With rSCAN, we obtain for cubic cobalt monosilicide in F4̄3m (remark: doubtful: it includes the strain energy of another functional's geometry) a relative energy vs. the P213 polymorph of 990.7 meV atom⁻¹. With PET-OMAD-S (machine-learned potential), we obtain for monoclinic GeSi₂N₄ in Pm (pressure: 4.5 GPa) an average volume per atom of 10.9 Å³ per atom. With PBE+U, we obtain for monoclinic Li₄ScMn₃O₈ in C2/m an average volume per atom of 9.7 Å³ per atom. Calculations on monoclinic NiAg₂Hg in C2/m (biaxially strained by +1.6% in the (100) plane) with MACE-MPA-0 (machine-learned potential) yield an E_strain of 3.105 meV atom⁻¹ and an average of the two in-plane principal stresses (tension taken as positive) of 1.834 GPa. With GGA-PBEsol, we obtain for cubic Cu₂AuAl in Fm3̄m a density ρ of 10.66 g/cm3, an average nearest-neighbor distance of 2.609 Å, a lattice parameter a of 6.025 Å and a mean Au-site bond distance (CN = 8) of 2.609 Å. With PBE0@PBE, we obtain for hexagonal Mo₂SeTe₃ in P6̄m2 (biaxially strained by -1% in the (0001) plane) a calculated band gap E_g of 1.44 eV. With r²SCAN, we obtain for rhombohedral Cs₂Ni₃ZrF₁₂ in R3̄m a magnetic moment of 0.11 Bohr magnetons per atom. Calculations on MgGeN2 in P3m1 (+1.6% biaxial strain in the (0001) plane) with PET-MAD-S 1.6 (machine-learned potential) yield an average volume per atom of 12.3 Å³ per atom. Calculations on rhombohedral PbSc₂B₂O₇ in R32 (+2% axial strain in the [0001] direction) with HSE yield a calculated direct band gap of 5.667 eV. With CHGNet 0.3.0 (machine-learned potential), we obtain for A15 Mo₃Al an average volume per atom of 15.5 Å³ per atom. Calculations on hexagonal Co₆TiSiGe₅ in P6mm (+1.5% axial strain in the [0001] direction) with MACE-MPA-0 (machine-learned potential) yield an E_strain of 2.915 meV atom⁻¹ and a uniaxial stress (tension positive) of 4.748 GPa. Calculations on orthorhombic NbMoC₂ in Pmm2 (biaxially strained by +1% in the (001) plane) with r²SCAN yield a lattice parameter a of 2.875 Å, a cell length b of 3.014 Å, a cell parameter along the c axis of 5.128 Å, a density ρ of 7.956 g/cm3, an average nearest-neighbor distance of 2.222 Å and a shortest bond length from C to its first coordination sphere of 2.194 Å. Calculations on monoclinic Ge₃Si₃N₈ in Pm with GGA-PBEsol yield a shortest bond length from Ge to its first coordination sphere of 1.819 Å and a d_max from Ge to its first coordination shell of 1.878 Å. Calculations on Hf2CoPt2Si4 in Imm2 (on the lattice of Hf2CoNi2Si4) with GGA-PBE yield a calculated band gap E_g of 0.00 eV. With GGA-PBE, we obtain for MgCuP in P-62m a ΔH_f of -0.44 eV/atom. With GGA-PBEsol, we obtain for B2 CoTi in Pm-3m a magnetic moment of 0.34 Bohr magnetons per atom. With GGA-PBEsol, we obtain for rhombohedral lanthanum zinc titanate in R3̄ ((0001)-plane biaxial strain: -3%, cell clamped out of plane) a directional harmonic mean hole mass ⟨1/m_h*⟩⁻¹ of 0.816 m_e, an E_strain of 32.01 meV atom⁻¹ and an average of the two in-plane principal stresses (tension taken as positive) of -14.68 GPa. With MACE-MPA-0 (machine-learned potential), we obtain for RuFeCoSi in F-43m an average volume per atom of 12.2 Å³ per atom. With rVV10, we obtain for trigonal SnPtSe₄ in P3̄m1 (biaxially strained by -0.75% in the (0001) plane) an average volume per atom of 24.2 Å³ per atom. Calculations on trigonal WNbS₂Se₂ in P3m1 with optB88-vdW yield a B_0 of 53 GPa. In the lab, SrTiO3 (cubic perovskite) shows a smallest direct gap of 3.75 eV (Γ-Γ). Calculations on rhombohedral STO in R3m with HSE yield a calculated direct band gap of 3.846 eV. In the lab, GaN (F-43m) shows a Knoop hardness of 1830 kgf/mm² (zincblende). In the lab, GaN (F-43m) shows a Young's modulus of 293 GPa (film, Berkovich nanoindentation). In the lab, GaN (P63mc) shows a shear modulus of 123 GPa (isotropic average of measured elastic constants) and a longitudinal speed of sound of 7.8 km/s (from the single-crystal elastic constants). In the lab, GaN (wurtzite, P63mc) shows a Poisson's ratio of 0.23. Calculations on zinc-blende GaN in F-43m with MACE-MPA-0 (machine-learned potential) yield a Hill-averaged shear modulus G_H of 97.86 GPa, an isotropic Young's modulus in the Voigt–Reuss–Hill (VRH) scheme of 242.0 GPa, an energy difference ΔE with respect to the wurtzite phase of 12.98 meV atom⁻¹, a Hill-averaged Poisson ratio of 0.236, a calculated Vickers hardness (empirical relation) of 14.78 GPa and a polycrystalline longitudinal sound velocity of 6.901 km/s. With r²SCAN, we obtain for rhombohedral PbHgSeTe in R3m (remark: doubtful) a density of states within about 0.2 eV of the Fermi energy of 0.131 states/eV per atom. With GGA-PBEsol, we obtain for Zn3SSe2 in I-4m2 (-3% uniaxial strain along [001], other dimensions held) an average nearest-neighbor distance of 2.363 Å, a shortest bond length from S to its first coordination sphere of 2.322 Å and a d_max from S to its first coordination shell of 2.322 Å.